DFT results

MACE-MPA-0 (machine-learned potential) predicts that BaTiSe3 (Pm-3m) has a Hill shear modulus of 21.14 GPa, an E_Hill of 55.69 GPa, an elastic tensor component C11 of 78.64 GPa, an elastic tensor component C12 of 36.93 GPa, an elastic tensor component C44 of 21.32 GPa and a Voigt-Reuss-Hill Poisson ratio ν_VRH of 0.317. SevenNet-0 (machine-learned potential) predicts that NaAgF2 (Pmma, no. 51) has a Hill shear modulus of 11.81 GPa, an E_Hill of 32.45 GPa, a Voigt-Reuss-Hill Poisson ratio ν_VRH of 0.374, a longitudinal sound speed in the polycrystalline material of 3.517 km/s, a polycrystalline transverse sound velocity of 1.579 km/s and a Debye temperature Θ_D from the average sound velocity of 216.0 K. r2SCAN+rVV10 predicts that Sn3SeTe2 (P-3m1) (remark: doubtful: differences from other cells or methods may come from unequal k-meshes, smearings or other settings) has a Hill shear modulus of 31.19 GPa and an E_Hill of 77.24 GPa. SevenNet-0+D3(BJ) (machine-learned potential) gives C4I2F6Te (C2/c, no. 15) a Hill shear modulus of 3.63 GPa, an E_Hill of 9.71 GPa and a Voigt-Reuss-Hill Poisson ratio ν_VRH of 0.336. SevenNet-0 (machine-learned potential) gives KTlCl2 (R-3m) a Hill shear modulus of 6.93 GPa, an E_Hill of 18.35 GPa, an elastic tensor component C11 of 27.58 GPa, an elastic tensor component C12 of 12.38 GPa, an elastic tensor component C13 of 13.97 GPa and an elastic tensor component C33 of 21.32 GPa. Experiment gives Sn0.25Ge0.75Te (alloy, R3m) a shear modulus of 16.5 GPa (resonant ultrasound spectroscopy at room temperature) and a Young's modulus of 42.9 GPa (resonant ultrasound spectroscopy at room temperature). SevenNet-0 (machine-learned potential) gives ordered Sn0.25Ge0.75Te (R-3m, no. 166) a Hill shear modulus of 30.71 GPa, an E_Hill of 76.73 GPa, an elastic tensor component C11 of 89.03 GPa, an elastic tensor component C12 of 21.67 GPa, an elastic tensor component C13 of 40.71 GPa and an elastic tensor component C33 of 75.04 GPa. When LaFeO3 (Pnma) is measured, the Young's modulus is 213 GPa (ceramic) and the ordered moment is 4 μB (for Fe, 290 K, neutron powder diffraction). GGA-PBEsol predicts that LaFeO3 (Imma, no. 74) has a Hill shear modulus of 64.09 GPa, an E_Hill of 171.1 GPa, a largest local spin magnetic moment μ_spin of 3.599 Bohr magnetons, a Voigt-Reuss-Hill Poisson ratio ν_VRH of 0.335 and a longitudinal sound speed in the polycrystalline material of 6.152 km/s. In the lab, Co (P63/mmc) shows a shear modulus of 80 GPa (298 K), a Young's modulus of 207 GPa (hcp, average), a C11 of 307 GPa (hcp), a C12 of 165 GPa (hcp), a C13 of 103 GPa (single crystal, 298 K) and a C33 of 358 GPa (hexagonal, single crystal, 298 K, adiabatic). MEAM (force field) predicts that hcp Co has a Hill shear modulus of 84.38 GPa, an E_Hill of 221.3 GPa, an elastic tensor component C11 of 323.0 GPa, an elastic tensor component C12 of 140.4 GPa, an elastic tensor component C13 of 122.8 GPa and an elastic tensor component C33 of 339.3 GPa.